Computed values

Crystal & Space group & System & measured & Functional & Result \\
\hline
Ba2CuHgS4 & No. 123 & substitutional Se on the S site (5-fold site), 1 of 16 replaced & - & r2SCAN meta-GGA & cell parameter a 4.594 Å; c-axis lattice parameter 11.18 Å; average nearest-neighbor distance at the doped site 2.431 Å; volume change per atom 0.693 % \\
Ni3Sn & No. 59 & - & - & DFT (PBEsol) & cell parameter a 4.206 Å; b 5.256 Å; c-axis lattice parameter 4.493 Å; theoretical density 9.855 g cm⁻³; average nearest-neighbour interatomic distance 2.524 Å; smallest interatomic separation 2.501 Å \\
Ga3PAs2 & No. 156 & - & - & DFT (PBEsol) & cell parameter a 3.949 Å; c-axis lattice parameter 9.673 Å; theoretical density 4.956 g cm⁻³; average nearest-neighbour interatomic distance 2.400 Å; smallest interatomic separation 2.356 Å \\
Cd2Hg3Te5 & R3m & - & - & DFT (PBEsol) & cell parameter a 4.607 Å; c-axis lattice parameter 56.24 Å \\
ordered W0.5Mo0.5Si2 & No. 11 & substitutional Ge on the Si site (next to 2 Mo, 5 Si and 3 W), 1 of 16 replaced & - & DFT (PBEsol) & cell parameter a 4.529 Å; b 4.534 Å; c-axis lattice parameter 7.850 Å; mean distance between the dopant and its 10 nearest neighbours 2.640 Å; volume change per atom 0.726 % \\
Sn2CGe & No. 31 & substitutional N on the C site, 1 of 8 replaced & - & DFT (PBEsol) & cell parameter a 3.933 Å; b 7.979 Å; c-axis lattice parameter 5.461 Å; mean distance between the dopant and its 4 nearest neighbours 2.262 Å; volume change per atom 0.166 % \\
ordered MoSe0.5S0.5Te & - & nanosheet & - & DFT (PBEsol) & cell parameter a 3.346 Å; average nearest-neighbour interatomic distance 2.522 Å; thickness excluding van der Waals radii 3.531 Å; mean bond length at the S site for 3-fold coordination 2.405 Å; mean bond length at the Se site for 3-fold coordination 2.537 Å \\
ordered MoS0.5Se0.25Te1.25 & No. 6 & - & - & rev-vdW-DF2 & cell parameter a 5.898 Å; b 3.411 Å; c-axis lattice parameter 13.64 Å \\
EuAgAs & No. 194 & - & a = 4.516, c = 8.107 Å & DFT (PBE) & cell parameter a 4.545 Å; c-axis lattice parameter 7.981 Å \\
Na2BrF & No. 123 & substitutional S on the Br site, 1 of 8 replaced & - & DFT (PBE) & cell parameter a 3.920 Å; c-axis lattice parameter 5.480 Å; mean distance between the dopant and its 6 nearest neighbours 2.733 Å; volume change per atom -0.928 % \\
Co3S4 (tricobalt tetrasulfide) & No. 227 & - & a = 9.401 Å (linnaeite, spinel type, 298 K, X-ray diffraction) & DFT (PBE) & cell parameter a 9.293 Å \\
omega-zirconium & - & Ti on a lattice site (11-fold site), x_Ti = 2.78% & - & DFT-LDA & cell parameter a 4.915 Å; c-axis lattice parameter 3.071 Å; mean distance between the dopant and its 11 nearest neighbours 3.055 Å; volume change per atom -0.681 % \\
In (indium) & No. 166 & - & In (face-centered tetragonal, I4/mmm): density = 7280 kg/m³, or 7.28 g/cm³ (293 K) & DFT (PBE) & cell parameter a 3.353 Å; c-axis lattice parameter 25.53 Å; theoretical density 6.904 g cm⁻³; average nearest-neighbour interatomic distance 3.353 Å; smallest interatomic separation 3.353 Å \\
AlBN2 & No. 115 & with -1.2% equibiaxial strain applied parallel to (001) & - & DFT-LDA & cell parameter a 2.743 Å; c-axis lattice parameter 4.134 Å \\
double perovskite Ba2CoWO6 & - & substitutional Mg on the Co site, 1 of 4 replaced & - & DFT (PBEsol) & cell parameter a 8.034 Å; mean distance between the dopant and its 6 nearest neighbours 2.084 Å; volume change per atom 0.505 % \\
NbTiAl10 & No. 149 & substitutional Sn on the Al site (site 2 of 5), 1 of 30 replaced & - & DFT (PBEsol) & cell parameter a 4.988 Å; c-axis lattice parameter 9.058 Å; mean distance between the dopant and its 12 nearest neighbours 2.904 Å; volume change per atom 1.420 % \\
WSe2 & - & sheet & - & r2SCAN meta-GGA & cell parameter a 3.314 Å; thickness excluding van der Waals radii 3.322 Å \\
CaTaO3 & No. 221 & - & - & DFT (PBEsol) & cell parameter a 3.987 Å \\
ZnSe (zinc(II) selenide) & No. 119 & with +1.2% equibiaxial strain applied parallel to (001) & - & DFT (PBEsol) & cell parameter a 4.035 Å; c-axis lattice parameter 5.563 Å \\
KAlGeO4 & No. 159 & substitutional Bi on the Ge site, 1 of 6 replaced & - & DFT (PBEsol) & cell parameter a 5.342 Å; c-axis lattice parameter 8.902 Å; mean distance between the dopant and its 4 nearest neighbours 2.077 Å; volume change per atom 2.162 % \\
NbW4 & No. 166 & substitutional Ta on the Nb site, x_Ta = 14.3% & - & DFT (PBE) & cell parameter a 4.529 Å; c-axis lattice parameter 13.90 Å; mean distance between the dopant and its 8 nearest neighbours 2.786 Å; volume change per atom 0.067 % \\
ordered In0.5Ga0.5As & No. 31 & - & - & r2SCAN meta-GGA & cell parameter a 4.147 Å; b 7.222 Å; c-axis lattice parameter 6.815 Å; theoretical density 5.442 g cm⁻³; average nearest-neighbour interatomic distance 2.498 Å; smallest interatomic separation 2.445 Å \\
alpha-quartz GeO2 & P3221 & - & a = 4.984, c = 5.648 Å (α-quartz type), density = 4.228 g/cm³ (α-quartz type, 298 K) & DFT (PBEsol) & cell parameter a 4.990 Å; c-axis lattice parameter 5.692 Å; theoretical density 4.246 g cm⁻³; average nearest-neighbour interatomic distance 1.754 Å; smallest interatomic separation 1.754 Å \\
CoNi3Si8 & No. 65 & substitutional Ge on the Si site (next to 2 Co, 2 Ni and 6 Si), x_Ge = 12.5% & - & DFT (PBEsol) & cell parameter a 7.635 Å; b 10.74 Å; c-axis lattice parameter 3.821 Å; mean distance between the dopant and its 10 nearest neighbours 2.561 Å; volume change per atom 2.184 % \\